r²SCAN predicts that TiSeO5 [C2/c] has a volume per atom of 13.5 Å³ per atom. GAM gives AlIn5P6 [C2/m, #12] (remark: doubtful: this method may have relaxed the cell to another structure than the given one) a volume per atom of 21.5 Å³ per atom. r²SCAN-L gives Si3C2Sn [P3m1, #156] (at 12 GPa) a D(E) averaged from about 0.4 eV below to about 0.4 eV above E_F of 0.132 states/eV per atom. GGA-PBEsol predicts that MgSnSe2 [Pmc21, #26] has an electron band mass of 0.54 m0. rVV10 gives Ge3S4Te2 [C2/m, #12] a D(E) averaged from about 0.2 eV below to about 0.2 eV above E_F of 0.206 states/eV per atom. WC gives Ni2Mo2W [I4mm, #107] (-0.8% uniaxial strain along [001]) a D(E) averaged from about 0.2 eV below to about 0.2 eV above E_F of 0.356 states/eV per atom. MS-B86bl predicts that SnSc6GeN [F-43m, #216] has a theoretical bandgap of 0.00 eV. r²SCAN predicts that CdKPS4 [I-4, #82] (remark: doubtful) has a hole effective mass (harmonic mean over directions) of 2.921 m0. GGA-PBEsol predicts that Al4Sc2InN7 [R3m, #160] has a volume per atom of 12.2 Å³ per atom. HSE predicts that WBa2O5 [Pnma, #62] (+0.5% biaxial strain in the (001) plane) has a lattice parameter a of 7.481 Å, a lattice parameter b of 5.756 Å, a lattice constant c of 11.47 Å, a ρ_calc of 7.240 g cm⁻³, an avg. NN distance r_NN of 2.087 Å and a minimum first-shell distance around Ba of 2.601 Å. Experiment gives WBa2O5 (Pnma) a = 7.383, b = 5.714, c = 11.47 Å (single crystal, single-crystal X-ray diffraction, on the paper's own axes). WC gives Mn4ZrHf [F-43m, #216] (spins tetrahedral) a net spin moment of 0.00 μB/atom. HISS gives A15 RhCr3 (+0.5% biaxial strain in the (001) plane) a theoretical bandgap of 0.00 eV. In the lab, unstrained RhCr3 (A15, Pm-3n) shows a band gap of 0 eV (a metal, no gap). optB88-vdW gives Al4CdAs2P2S [Pm, #6] a theoretical lowest direct bandgap of 1.698 eV. SCAN0 gives Na2PbGeO4 [I222, #23] (on the lattice of PbAg2GeO4) a theoretical bandgap of 4.77 eV. LDA+U predicts that AuVO3 [R-3] has a volume per atom of 11.6 Å³ per atom. GGA-PBEsol predicts that tetragonal IrTi (-2.4% uniaxial strain along [001], other dimensions held) (remark: doubtful) has an energy difference ΔE with respect to the unstrained lattice of 11.99 meV atom⁻¹. GLLB-SC gives Cd4GeSiO8 [P2/m, #10] (+0.8% biaxial strain in the (010) plane) a hole effective mass (harmonic mean over directions) of 2.090 m0. r²SCAN predicts that AgAuSc2 [Pmma, #51] has a ρ_calc of 8.038 g cm⁻³, an avg. NN distance r_NN of 2.814 Å, a lattice parameter a of 5.115 Å, a lattice parameter b of 5.101 Å, a lattice constant c of 6.251 Å and an average distance from the Sc site to its 14 nearest neighbors of 3.233 Å. r²SCAN+D3(BJ) gives NbTaTe4 [R3m, #160] a heat of formation of -0.45 eV per atom. MS2 predicts that RuAg [P4/mmm, #123] has a net spin moment of 0.58 μB/atom. r²SCAN predicts that Ga2AlCu4BS8 [C2, #5] (-0.5% biaxial strain in the (001) plane) has a volume per atom of 17.2 Å³ per atom. HSE gives CdNaAsO4 [I-4, #82] an electron band mass of 0.45 m0. r²SCAN predicts that In4GaB2As7 [Imm2] has a volume per atom of 22.8 Å³ per atom. LAK predicts that CaO4 [C2/c, #15] (remark: doubtful: it includes the strain energy of another functional's geometry) has a heat of formation of -1.13 eV per atom.